DFT results

According to MACE-MPA-0 (machine-learned potential), PtPbSbO6 in P312 has an elastic constant C44 of 30.93 GPa, a Poisson's ratio (Hill average) of 0.251, a longitudinal speed of sound in a polycrystal of 3.854 km/s, a transverse speed of sound in a polycrystal of 2.223 km/s and an elastic Debye temperature of 299.5 K.
At the PET-MAD-S 1.6 (machine-learned potential) level, HfTa2V3C6 in P4/mmm shows an elastic constant C44 of 103.4 GPa, a Poisson's ratio (Hill average) of 0.251, a longitudinal speed of sound in a polycrystal of 6.706 km/s, a transverse speed of sound in a polycrystal of 3.868 km/s and an elastic Debye temperature of 585.7 K.
According to PET-OMAD-S (machine-learned potential), Sr2Ir2GaGe in P4mm has an elastic constant C44 of 30.24 GPa, a Poisson's ratio (Hill average) of 0.199, a longitudinal speed of sound in a polycrystal of 3.382 km/s, a transverse speed of sound in a polycrystal of 2.073 km/s and an elastic Debye temperature of 241.3 K.
At the PET-OMat-S+D3(BJ) (machine-learned potential) level, NaIrSe2 in R-3m shows an elastic constant C44 of 30.16 GPa, a Poisson's ratio (Hill average) of 0.269, a longitudinal speed of sound in a polycrystal of 3.880 km/s, a transverse speed of sound in a polycrystal of 2.181 km/s and an elastic Debye temperature of 266.7 K.
According to PET-MAD-S 1.6 (machine-learned potential), In4Al2N5As in P3m1 has an elastic constant C44 of 42.81 GPa, a Poisson's ratio (Hill average) of 0.331, a Vickers hardness (empirical estimate) of 7.389 GPa, a longitudinal speed of sound in a polycrystal of 5.761 km/s, a transverse speed of sound in a polycrystal of 2.894 km/s and an elastic Debye temperature of 386.8 K.
According to PET-OMat-S (machine-learned potential), HfTaNbC3 in P-3m1 has an elastic constant C44 of 206.3 GPa, a Poisson's ratio (Hill average) of 0.232, a longitudinal speed of sound in a polycrystal of 6.667 km/s, a transverse speed of sound in a polycrystal of 3.938 km/s and an elastic Debye temperature of 572.4 K.
According to PET-OMAD-S (machine-learned potential), CaCd5 in P6/mmm has an elastic constant C44 of 23.97 GPa, a Poisson's ratio (Hill average) of 0.292, a longitudinal speed of sound in a polycrystal of 3.498 km/s, a transverse speed of sound in a polycrystal of 1.895 km/s and an elastic Debye temperature of 220.8 K.
At the HSE06 level, TiNbMoPt in F-43m shows an elastic constant C44 of 84.86 GPa, a Poisson's ratio (Hill average) of 0.323, a longitudinal speed of sound in a polycrystal of 5.550 km/s, a transverse speed of sound in a polycrystal of 2.837 km/s and an elastic Debye temperature of 376.6 K.
At the PET-OMat-S (machine-learned potential) level, Mo2Nb3N5 in P-6m2 shows an elastic constant C44 of 150.8 GPa, a Poisson's ratio (Hill average) of 0.270, a longitudinal speed of sound in a polycrystal of 8.169 km/s, a transverse speed of sound in a polycrystal of 4.586 km/s and an elastic Debye temperature of 688.8 K.
At the PET-OMAD-S (machine-learned potential) level, TiNb3 in P4/mmm shows an elastic constant C44 of 11.97 GPa, a Poisson's ratio (Hill average) of 0.442, a longitudinal speed of sound in a polycrystal of 4.414 km/s, a transverse speed of sound in a polycrystal of 1.421 km/s and an elastic Debye temperature of 186.6 K. In the lab, Ti0.25Nb0.75 (alloy, Im-3m) shows a Debye temperature of 265 K (calorimetric, low-temperature specific heat).
According to PET-OMat-S (machine-learned potential), Fe4Al3Ge in P4/mmm has an elastic constant C44 of 113.1 GPa, a Poisson's ratio (Hill average) of 0.279, a longitudinal speed of sound in a polycrystal of 6.534 km/s, a transverse speed of sound in a polycrystal of 3.617 km/s and an elastic Debye temperature of 525.9 K.
At the PET-OMat-S (machine-learned potential) level, NbNi in P4/mmm shows an elastic constant C44 of 100.5 GPa, a Poisson's ratio (Hill average) of 0.366, a longitudinal speed of sound in a polycrystal of 5.320 km/s, a transverse speed of sound in a polycrystal of 2.444 km/s and an elastic Debye temperature of 337.3 K.
At the LDA level, CuInSe2 in P3m1 shows an elastic constant C44 of 13.68 GPa, a Poisson's ratio (Hill average) of 0.361, a longitudinal speed of sound in a polycrystal of 3.927 km/s, a transverse speed of sound in a polycrystal of 1.833 km/s and an elastic Debye temperature of 214.2 K. When CuInSe2 (I-42d) is measured, the Poisson's ratio is 0.35 (polycrystal, 295 K, from pulse-echo speeds of sound). When CuInSe2 (chalcopyrite, I-42d) is measured, the Debye temperature is 221.9 K. When CuInSe2 (diamond-like, I-42d) is measured, the longitudinal speed of sound is 3.77 km/s (literature experiment) and the transverse speed of sound is 2.1 km/s (literature experiment).
At the optPBE-vdW level, KHI2 in R-3m shows an elastic constant C44 of -0.61 GPa.
According to PET-OMat-S (machine-learned potential), Ta2WN3 in P-62c has an elastic constant C44 of 175.0 GPa, a Poisson's ratio (Hill average) of 0.291, a longitudinal speed of sound in a polycrystal of 6.085 km/s, a transverse speed of sound in a polycrystal of 3.304 km/s and an elastic Debye temperature of 488.3 K.
At the PET-OMAD-S (machine-learned potential) level, wurtzite AlN in P63mc shows an elastic constant C44 of 104.1 GPa, a Poisson's ratio (Hill average) of 0.248, a Vickers hardness (empirical estimate) of 17.68 GPa, a longitudinal speed of sound in a polycrystal of 10.36 km/s, a transverse speed of sound in a polycrystal of 6.000 km/s and an elastic Debye temperature of 906.4 K. In experiments on it, the C44 is 120 GPa (wurtzite, 300 K), the Poisson's ratio is 0.24 (ceramic, substrate material), the Vickers hardness is 1200 kgf/mm², or 11.77 GPa (hexagonal), the longitudinal speed of sound is 10.4 km/s, the transverse speed of sound is 6.27 km/s (typical polycrystalline ceramic, density 3.23 g/cm3) and the Debye temperature is 903 K (hexagonal, from elastic constants, from single-crystal elastic constants).
According to PET-OMAD-S (machine-learned potential), MgSnP2 in I-42d has an elastic constant C44 of 36.63 GPa, a Poisson's ratio (Hill average) of 0.307, a longitudinal speed of sound in a polycrystal of 5.192 km/s, a transverse speed of sound in a polycrystal of 2.739 km/s and an elastic Debye temperature of 312.5 K.
At the PET-OMAD-S (machine-learned potential) level, In4PBiSb2 in R3m shows an elastic constant C44 of 17.32 GPa, a Poisson's ratio (Hill average) of 0.301, a longitudinal speed of sound in a polycrystal of 3.392 km/s, a transverse speed of sound in a polycrystal of 1.809 km/s and an elastic Debye temperature of 187.8 K.
According to PET-OMat-S (machine-learned potential), ScZr2HgN in P4/mmm has an elastic constant C44 of 79.80 GPa, a Poisson's ratio (Hill average) of 0.263, a longitudinal speed of sound in a polycrystal of 5.345 km/s, a transverse speed of sound in a polycrystal of 3.030 km/s and an elastic Debye temperature of 382.9 K.
According to PET-OMat-S (machine-learned potential), Au2AgIn in I4/mmm has an elastic constant C44 of 24.45 GPa, a Poisson's ratio (Hill average) of 0.438, a longitudinal speed of sound in a polycrystal of 2.855 km/s, a transverse speed of sound in a polycrystal of 0.952 km/s and an elastic Debye temperature of 121.0 K.
At the PBEsol level, K2NaNbO8 in I-42m shows an elastic constant C44 of -1.80 GPa.
According to SevenNet-l3i5 (machine-learned potential), Li2BaSrP2 in P-3m1 has an elastic constant C44 of 28.28 GPa, a Poisson's ratio (Hill average) of 0.223, a longitudinal speed of sound in a polycrystal of 4.665 km/s, a transverse speed of sound in a polycrystal of 2.785 km/s and an elastic Debye temperature of 318.1 K.
At the r²SCAN level, NbAs in I41md shows an elastic constant C44 of 92.80 GPa, a Poisson's ratio (Hill average) of 0.263, a longitudinal speed of sound in a polycrystal of 6.162 km/s, a transverse speed of sound in a polycrystal of 3.494 km/s and an elastic Debye temperature of 444.9 K. In experiments on NbAs (I41md), the Debye temperature is 450 K (Weyl semimetal phase, single crystal, calorimetric, thermal relaxation calorimetry).
At the MACE-MPA-0 (machine-learned potential) level, Hf4InC2As in P-6m2 shows an elastic constant C44 of 97.38 GPa, a Poisson's ratio (Hill average) of 0.256, a longitudinal speed of sound in a polycrystal of 4.764 km/s, a transverse speed of sound in a polycrystal of 2.727 km/s and an elastic Debye temperature of 352.0 K.